{"formula": "CuO(100) surface", "sg": "I4/m", "case": "10.3-Å-thick slab", "xc": "optPBE-vdW", "electronic density of states near the Fermi level (within about 0.2 eV) [states/eV per atom]": 0.592}
{"formula": "HfCoGe2(100) surface", "sg": "P4/nmm", "case": "11.3-Å-thick slab", "xc": "PBEsol", "surface energy [J m⁻²]": 1.89}
{"formula": "Ba2TiMnSe6", "sg": "P-3m1", "xc": "PBEsol", "remark": "not the ground state; without LO-TO splitting", "highest Γ-point phonon frequency [cm-1]": 289}
{"formula": "Cs2AsBr5", "sg": "I4mm", "case": "neutral missing Br atom (v_Br) (site 1 of 2), 32-atom supercell, elemental reference states", "xc": "PET-OMat-S (machine-learned potential)", "ΔEf [eV]": 1.69}
{"formula": "Ga3BAs4", "sg": "P3m1", "case": "neutral missing As atom (v_As) (site 3 of 4), 32-atom supercell, elemental reference states", "xc": "PET-OMat-S (machine-learned potential)", "ΔEf [eV]": 2.72}
{"formula": "Cu4Al2InBS8", "sg": "C2", "xc": "HSE06", "calculated band-gap energy [eV]": 2.69}
{"formula": "Au3Sn2Bi(010) surface", "sg": "P21/m", "case": "8.4-Å-thick slab", "xc": "WC", "remark": "doubtful: it includes the strain energy of another functional's geometry", "surface energy [J m⁻²]": 0.75}
{"formula": "MgSc2Br6", "sg": "C2/m", "case": "sheet, 1 layer", "xc": "optB88-vdW", "remark": "doubtful: it includes the strain energy of another functional's geometry", "formation energy from the elements [eV per atom]": -1.77}
{"formula": "Mg2Cd3Te5", "sg": "R3m", "xc": "HSE06", "calculated lowest direct bandgap [eV]": 1.934, "experiment": "Cd0.6Mg0.4Te (alloy, F-43m): band gap 2.35 eV (film, 5 K)"}
{"formula": "NaO2Cl", "sg": "C2/c", "case": "(100) surface, 5.8 Å film", "xc": "LDA", "ionization potential (IP) [eV]": 5.36}
{"formula": "TiMo(010) surface", "sg": "Pmmn", "case": "4.7-Å-thick slab", "xc": "HSE06", "WF [eV]": 3.57}
{"formula": "Hf3ZrNi6", "sg": "Cm", "xc": "N12", "formation energy from the elements [eV per atom]": -0.41}